Q: What does PET-OMat-S (machine-learned potential) give for Ir4PdSi (space group P-6m2, hexagonal)?
A: The shear modulus (VRH average) is 34.25 GPa, the aggregate Young's modulus Y (VRH) is 98.58 GPa, the elastic constant C11 is 344.9 GPa, the elastic constant C12 is 334.8 GPa, the elastic constant C13 is 151.9 GPa and the elastic constant C33 is 472.2 GPa.

Q: What does SevenNet-0 (machine-learned potential) give for AlO3Y (space group R-3, rhombohedral)?
A: The shear modulus (VRH average) is 65.89 GPa, the aggregate Young's modulus Y (VRH) is 174.4 GPa, the elastic constant C11 is 276.2 GPa, the elastic constant C12 is 139.8 GPa, the elastic constant C13 is 97.28 GPa and the elastic constant C33 is 268.1 GPa.

Task: estimate the PET-OMat-S (machine-learned potential) result for hexagonal Na3Sb (space group P63/mmc, hexagonal) (on the lattice of Na3Bi).
Answer: shear modulus (VRH average) 8.72 GPa, aggregate Young's modulus Y (VRH) 21.62 GPa, elastic constant C11 28.48 GPa, elastic constant C12 11.02 GPa, elastic constant C13 2.69 GPa and elastic constant C33 35.12 GPa

Q: What does PET-OMAD-S+D3(BJ) (machine-learned potential) give for BiLi6Sb (space group R-3m, rhombohedral)?
A: The shear modulus (VRH average) is 26.41 GPa, the aggregate Young's modulus Y (VRH) is 63.73 GPa, the elastic constant C11 is 89.59 GPa, the elastic constant C12 is 16.16 GPa, the elastic constant C13 is 2.73 GPa and the elastic constant C33 is 103.2 GPa.

Task: estimate the PET-MAD-S 1.6 (machine-learned potential) result for SrHfBr2 (space group P-3m1).
Answer: shear modulus (VRH average) 28.76 GPa, aggregate Young's modulus Y (VRH) 68.14 GPa, elastic constant C11 97.19 GPa, elastic constant C12 32.29 GPa, elastic constant C13 7.97 GPa and elastic constant C33 54.83 GPa

Q: What does r2SCAN meta-GGA give for tetragonal GeO2?
A: The shear modulus (VRH average) is 151.9 GPa, the aggregate Young's modulus Y (VRH) is 380.1 GPa, the elastic constant C11 is 341.8 GPa, the elastic constant C12 is 188.2 GPa and the elastic constant C13 is 177.3 GPa.
As measured, it has a shear modulus of 150.8 GPa (rutile structure, 298 K, isotropic average), a Young's modulus of 378 GPa (tetragonal), a C11 of 337.2 GPa (single crystal, ultrasonics), a C12 of 188.2 GPa (single crystal, ultrasonics) and a C13 of 187.4 GPa (rutile structure, 298 K).

Task: estimate the WC result for AsB2Sb (space group P3m1, trigonal).
Answer: shear modulus (VRH average) 98.92 GPa, aggregate Young's modulus Y (VRH) 229.0 GPa, elastic constant C11 253.9 GPa, elastic constant C12 46.81 GPa and elastic constant C13 25.55 GPa

Q: What does Stillinger-Weber (force field) give for ordered HgSe0.5Te0.5 (space group R3m, rhombohedral)?
A: The shear modulus (VRH average) is 16.06 GPa, the aggregate Young's modulus Y (VRH) is 43.19 GPa, the elastic constant C11 is 69.68 GPa, the elastic constant C12 is 35.92 GPa, the elastic constant C13 is 33.34 GPa and the elastic constant C33 is 72.72 GPa.

Q: What does GFN1-xTB (tight binding) give for Co3PtSi4 (space group R3)?
A: The shear modulus (VRH average) is 49.89 GPa, the aggregate Young's modulus Y (VRH) is 134.4 GPa, the elastic constant C11 is 222.0 GPa, the elastic constant C12 is 124.0 GPa, the elastic constant C13 is 110.6 GPa and the elastic constant C33 is 186.7 GPa.

Q: What does SevenNet-0 (machine-learned potential) give for NiTiZn2 (space group P4/mmm, tetragonal) (remark: doubtful: it relaxed to a cell whose proportions differ from the given one's by over 8%)?
A: The shear modulus (VRH average) is 32.42 GPa, the aggregate Young's modulus Y (VRH) is 90.21 GPa, the elastic constant C11 is 153.3 GPa, the elastic constant C12 is 118.3 GPa, the elastic constant C13 is 139.2 GPa and the elastic constant C33 is 166.8 GPa.

Q: What does DFT (PBEsol) give for CdS3Zn2 (space group P63mc, hexagonal)?
A: The shear modulus (VRH average) is 26.27 GPa, the aggregate Young's modulus Y (VRH) is 70.10 GPa, the elastic constant C11 is 103.9 GPa, the elastic constant C12 is 53.21 GPa and the elastic constant C13 is 46.73 GPa.

Q: What does r²SCAN+rVV10 give for 2H-Te2W?
A: The shear modulus (VRH average) is 32.35 GPa, the aggregate Young's modulus Y (VRH) is 76.66 GPa, the elastic constant C11 is 139.1 GPa, the elastic constant C12 is 28.19 GPa and the elastic constant C13 is 11.38 GPa.
In the lab, Te2W (Pmn21) shows a Young's modulus of 149.1 GPa (monolayer).

Q: What does DFT-LDA give for GaP (space group P-6m2, hexagonal)?
A: The shear modulus (VRH average) is 20.26 GPa, the aggregate Young's modulus Y (VRH) is 53.06 GPa, the elastic constant C11 is 193.4 GPa, the elastic constant C12 is 108.8 GPa, the elastic constant C13 is 24.97 GPa and the elastic constant C33 is 14.13 GPa.
In experiments on GaP (F-43m), the shear modulus is 56.5 GPa and the Young's modulus is 142 GPa.

Q: What does DFT-LDA give for fluorite TiO2 (space group Fm-3m)?
A: The shear modulus (VRH average) is 92.54 GPa, the aggregate Young's modulus Y (VRH) is 250.9 GPa, the elastic constant C11 is 664.7 GPa, the elastic constant C12 is 101.9 GPa and the elastic constant C44 is 33.85 GPa.
Experiment gives TiO2 (phase not stated) a shear modulus of 113 GPa (polycrystal, 298 K). Experiment gives TiO2 (rutile, P42/mnm) a Young's modulus of 283 GPa (ceramic).

Task: estimate the SevenNet-l3i5 (machine-learned potential) result for ordered In0.625Sc0.375N (space group P-42m, tetragonal).
Answer: shear modulus (VRH average) 43.65 GPa, aggregate Young's modulus Y (VRH) 117.4 GPa and relative energy vs. Cmm2 ordering -4.811 meV/atom

Q: What does MACE-MPA-0 (machine-learned potential) give for AlGaNP (space group Pmm2, orthorhombic)?
A: The shear modulus (VRH average) is 44.61 GPa and the aggregate Young's modulus Y (VRH) is 116.6 GPa.

Q: What does rigid-ion Morse (force field) give for O6SnSr2Zr (space group Amm2, orthorhombic) (remark: doubtful)?
A: The shear modulus (VRH average) is 97.42 GPa, the aggregate Young's modulus Y (VRH) is 245.0 GPa, the VRH Poisson's ratio is 0.257, the isotropic aggregate VP is 7.217 km/s, the speed of sound (shear waves, polycrystal) is 4.125 km/s and the Debye temperature from elastic constants is 566.8 K.

Task: estimate the PET-MAD-S 1.6 (machine-learned potential) result for C7Si5 (space group C2, monoclinic).
Answer: shear modulus (VRH average) 193.3 GPa, aggregate Young's modulus Y (VRH) 455.3 GPa, VRH Poisson's ratio 0.178, theoretical Vickers hardness (Hv, empirical model) 29.19 GPa, isotropic aggregate VP 12.39 km/s and speed of sound (shear waves, polycrystal) 7.753 km/s

Q: What does PET-OMat-S (machine-learned potential) give for IrSTe (space group Cm, monoclinic)?
A: The shear modulus (VRH average) is 42.33 GPa and the aggregate Young's modulus Y (VRH) is 110.5 GPa.

Task: estimate the PET-MAD-S 1.6 (machine-learned potential) result for ordered Sc0.5In0.5N (space group Pmmn, orthorhombic).
Answer: shear modulus (VRH average) 117.2 GPa, aggregate Young's modulus Y (VRH) 292.2 GPa, VRH Poisson's ratio 0.247, isotropic aggregate VP 7.304 km/s, speed of sound (shear waves, polycrystal) 4.234 km/s and Debye temperature from elastic constants 612.3 K

Q: What does revPBE give for Al2AsSb (space group P-4m2)?
A: The shear modulus (VRH average) is 33.34 GPa, the aggregate Young's modulus Y (VRH) is 83.12 GPa, the elastic constant C11 is 104.9 GPa, the elastic constant C12 is 20.18 GPa and the elastic constant C13 is 38.98 GPa.

Q: What does PBE+U+D3 give for AuCsO (space group Cmcm, orthorhombic)?
A: The shear modulus (VRH average) is 4.55 GPa, the aggregate Young's modulus Y (VRH) is 12.57 GPa, the VRH Poisson's ratio is 0.381, the isotropic aggregate VP is 1.954 km/s and the speed of sound (shear waves, polycrystal) is 0.858 km/s.

Q: What does PET-MAD-S 1.6 (machine-learned potential) give for ordered Sn2.5Ge0.5C2 (space group R3m, rhombohedral)?
A: The shear modulus (VRH average) is 53.99 GPa, the aggregate Young's modulus Y (VRH) is 138.5 GPa, the elastic constant C11 is 187.7 GPa, the elastic constant C12 is 63.91 GPa, the elastic constant C13 is 59.38 GPa and the elastic constant C33 is 215.2 GPa.

Task: estimate the PET-OMat-S (machine-learned potential) result for AlCu3Ni2 (space group Pm, monoclinic).
Answer: shear modulus (VRH average) 59.52 GPa and aggregate Young's modulus Y (VRH) 157.9 GPa